## HfSnO4 (space group I41/a)
MACE-MPA-0+D3(BJ) (machine-learned potential) results
remark: doubtful: the cell and its end members may not have kept one structure
ΔH_mix relative to HfO₂ (P42/nmc) and SnO₂ (P42/nmc): -0.900 meV per atom

## ordered W₀.₅Mo₀.₅SeS (space group No. 187), neutral tungsten on the selenium site, 24-site supercell
rev-vdW-DF2 results
total spin magnetic moment of the cell: 1.998 μB
maximum atom-resolved spin moment: 1.119 μB

## Se4 Ta1 W1, neutral vacancy on the tungsten sublattice in a sheet, 36-atom supercell, referenced to the pure elements
r2SCAN meta-GGA results
E_f: 4.09 eV

## Pt2CuAl6 (space group P-3m1), Ge substituting for Al (next to 6 Al and 4 Pt), 4.17% Ge
r2SCAN meta-GGA results
lattice parameter along the a axis: 4.119 Å
cell length c: 10.23 Å
average nearest-neighbor distance at the 10-coordinate dopant site: 2.791 Å
volumetric strain based on volume per atom: 0.071 %

## SiSn (space group P1), Al substituting for Si (site 4 of 4), 1 in 16
r2SCAN meta-GGA results
electronic DOS in a window of about ±0.4 eV centered on the Fermi energy: 0.111 states/eV per atom

## halite (NaCl)
r2SCAN meta-GGA results
V/N: 21.9 Å³/atom
experiment: volume 21.99 Å³/atom (293 K, diffraction)

## Al2 Li3 (space group No. 166), lead-for-aluminum substitution, substitution level 1/14
DFT (PBE) results
electronic DOS in a window of about ±0.4 eV centered on the Fermi energy: 0.186 states/eV per atom

## (112̄0) Li1 Sb1 Te2 surface (space group No. 164), 4.3 Å thick film
DFT (PBE) results
electron affinity (EA): 3.70 eV